Ta₈N₁₃ (Pm)
functional: r²SCAN
enthalpy of formation: -1.25 eV/atom

LiFeB₄ (Pbam), without spin polarization
functional: r²SCAN
ρ: 3.61 g cm⁻³
cohesion energy: 5.26 eV/atom
DOS at EF: 0.284 per eV per atom

NaInO₂ (R3̄m)
functional: r2SCAN+rVV10
theoretical band gap Eg: 2.70 eV
experimental value: band gap = 3.9 eV (powder)

ordered Ga₀.₃₇₅Al₀.₆₂₅Sb (P4̄)
functional: HSE
theoretical direct band gap: 1.56 eV
theoretical band gap including spin-orbit coupling: 1.21 eV

CuAl2O4 (P4122), (001) surface
functional: r2SCAN+U
specific surface energy: 1.47 J/m²

Mg₆PtHf₅I₃₆ (P321)
functional: HSEsol
enthalpy of formation: -1.02 eV/atom

Ca₂AgReO₆ (P2₁/c)
functional: r²SCAN
shear modulus of elasticity: 34 GPa
tensile modulus: 91 GPa

PbS2 (I4/mcm)
functional: r2SCAN+rVV10
net magnetic moment μ: 0.00 μB per atom

CaPb₂O₂Br₂ (Pnma)
functional: r2SCAN+rVV10
ρ: 5.68 g cm⁻³
decomposition energy (negative if stable): 83 meV atom⁻¹
cohesion energy: 4.16 eV/atom

La₂NiRuGe₂ (P4̄m2)
functional: r²SCAN
enthalpy of formation: -0.69 eV/atom

Pt₂PbSb (Pmmn)
functional: r²SCAN
average volume per atom: 21.6 Å³ per atom

(110)-oriented BaO surface (F4̄3m)
functional: r²SCAN
specific surface energy: 0.53 J/m²

Mg₄GeS₂ (Fd3̄m)
functional: r²SCAN
bulk elastic modulus: 51 GPa

Na2Li8O5 (C2/m)
functional: r²SCAN
net magnetic moment μ: 0.00 μB per atom

Au₈RuSb₇F₄₈ (P1̄)
functional: r2SCAN+rVV10
enthalpy of formation: -1.93 eV/atom

U3Ir3Sb4 (I-43d)
functional: r²SCAN
ρ: 13.00 g cm⁻³
decomposition energy (negative if stable): -34 meV atom⁻¹
cohesion energy: 5.47 eV/atom
DOS at EF: 0.85 per eV per atom

Ba2CaPd3O6 (Fmmm)
functional: r2SCAN+rVV10
net magnetic moment μ: 0.00 μB per atom

Li₂SrSiO₄ (P3₁21)
functional: PBEsol ΔSCF, scaled to measurement
est. first 4f-to-5d transition energy of Ce(III) in absorption: 3.27 eV

Ca₇SnTe₈F₄₈ (R3m)
functional: r2SCAN0
theoretical band gap Eg: 5.85 eV

Ba₂PdCu (R3m)
functional: r2SCAN+rVV10
enthalpy of formation: -0.30 eV/atom

SiTeS (P-1)
functional: r2SCAN+D4
ρ: 3.50 g cm⁻³
decomposition energy (negative if stable): 28 meV atom⁻¹

PbSnS₂ (P2₁/c)
functional: HSE06+D3
theoretical band gap Eg: 1.37 eV
experimental value: PbSnS2 (Pnma): optical gap = 1.05 eV

La4FeIr5 (C2/m)
functional: r²SCAN
average volume per atom: 21.7 Å³ per atom

CuMgBeAlS₄ (Pc)
functional: r2SCAN, averaged at 300 K, over all directions
average effective mass of holes: 3.33 m₀